Computed values

| Formula | Symmetry | System | Functional | Remark | Result | measured |
|---|---|---|---|---|---|---|
| PtNi5 | Cmmm | - | DFT-PBE | - | near-Fermi-level density of states (DOS, window half-width ≈ 0.2 eV) 1.640 states/eV per atom; spin polarisation of the electronic states near the Fermi level -75.41 %; largest single-site spin moment (m_max) 0.686 Bohr magnetons | - |
| Ca₃Co₃Sb₄ | I4̄2d | - | DFT-PBE | - | mean atomic volume 22.3 Å³ per atom | - |
| K₂PbGeO₄ | C2 | - | DFT-PBEsol | - | CBM effective mass 1.37 m₀ | - |
| Nb₂RuC | P6₃/mmc | - | DFT-PBE | - | mean atomic volume 13.9 Å³ per atom | - |
| Pd₃Nb₂Se₈ | Pbam | - | r2SCAN+rVV10 | doubtful | hole eff. mass (directional harmonic avg.) 0.731 m₀ | - |
| GeInSbS4 | I-4m2 | - | RPBE | - | mean atomic volume 24.3 Å³ per atom | - |
| hexagonal diamond Si | P63/mmc | +0.8% uniaxial strain along [0001] | DFT (r2SCAN) | - | mean atomic volume 20.2 Å³ per atom | unstrained Si (Fd-3m): volume 20.02 Å³/atom (298 K, diffraction) |
| Be4TeO7 | F-43m | -1% biaxial strain in the (111) plane | PET-OMAD-S (machine-learned potential) | - | E_strained − E_unstrained 2.320 meV atom⁻¹; avg. in-plane stress (+ = tension) -4.069 GPa | - |
| indium monotelluride | - | two-dimensional (2D) nanosheet | DFT (r2SCAN) | - | in-plane ⟨Y2D⟩ 45.00 N/m | - |
| SiSn | P6₃mc | - | DFT (LDA) | doubtful: the gap is so narrow that the bands may be crossed or inverted | computed band gap Eg 0.13 eV | - |
| Mo₃ReS₈ | Pmm2 | - | r2SCAN+D3(BJ) | - | mean atomic volume 17.8 Å³ per atom | - |
| Sr₂Pt₅Cd₅ | P6̄m2 | - | PET-OMat-S (machine-learned potential) | - | isotropic shear modulus μ (Hill approximation) 31.11 GPa; modulus of elasticity (Hill average) 82.76 GPa; stiffness matrix element C11 116.7 GPa; stiffness matrix element C12 52.64 GPa; stiffness matrix element C13 60.55 GPa; stiffness matrix element C33 159.3 GPa | - |
| AgCrP2Se6 | C2 | - | PBE0 | - | net magnetization 0.30 μ_B/atom | - |
| GeSi₅N₈ | I4̄ | - | PET-OMat-S (machine-learned potential) | - | mean atomic volume 10.1 Å³ per atom | - |
| LiLa2RuO6 | P21/c | - | PW91 | - | largest single-site spin moment (m_max) 1.709 Bohr magnetons | ordered moment 2.2 μB (for Ru, give or take 0.2, by neutron diffraction) |
| WMo₃S₇Se | P3m1 | -3% [11̄00] uniaxial strain | PET-MAD-S 1.6+D3(BJ) (machine-learned potential) | - | E_strained − E_unstrained 10.75 meV atom⁻¹; uniaxial normal stress (compression negative) -6.609 GPa | - |